DFT results

## wurtzite mercuric sulfide [P63mc]
Stillinger-Weber (force field) results
volume: 25 Å³/atom
measured: HgS (F-43m): volume = 25.05 Å³/atom (diffraction)